Crystal  Space group  Functional  Remark  ΔEf [eV atom⁻¹]  experimental value
rock-salt CeN  -  PBE0  -  -1.54  formation enthalpy -78.2 kcal/mol (298 K)
TlInP₂Se₆  P1̄, no. 2  r2SCANh  -  -0.40  -
CsSmCdSe₃  Cmcm, no. 63  r2SCAN+D4  -  -1.61  -
LuNiC₂  Amm2, no. 38  PBE+D3  -  -0.34  -
zinc-blende InAs  F-43m  BEEF-vdW  -  -0.23  formation enthalpy -58.6 kJ/mol (298 K)
orthoferrite SmFeO₃  -  r2SCAN+D4  -  -2.83  formation enthalpy -1367 kJ/mol (compiled experimental thermochemistry)
B27-TiB  -  optB88-vdW  -  -0.83  formation enthalpy -160.25 kJ/mol, or -0.83044 eV/atom (298 K)
Ba₂B₁₀O₁₇  P1̄, no. 2  revTPSS  it relaxed far from the starting structure  -2.57  -